According to PET-OMat-S (machine-learned potential), SnPb3S3Se [Cm, no. 8] has an E_form of -0.52 eV atom⁻¹.

According to GGA-PBEsol, Ba2Cd2Au4ZnAg [C222, no. 21] (remark: doubtful) has an enthalpy of mixing ΔH_mix from the I-4m2 end members BaCdAu2Ag and BaCdAu2Zn of -11.30 meV atom⁻¹.

At the SOGGA11-X level, MgV2S6 [C2/m, no. 12] (biaxially strained by +3% in the (001) plane, cell otherwise fixed) shows a calculated energy band gap of 3.20 eV.

According to BEEF-vdW, chalcostibite copper antimony disulfide [Pnma, no. 62] (4 GPa) has a volume per atom of 20.4 Å^3/atom. In experiments on CuSbS2 (Pnma) at ambient pressure, the volume is 20.69 Å³/atom (diffraction).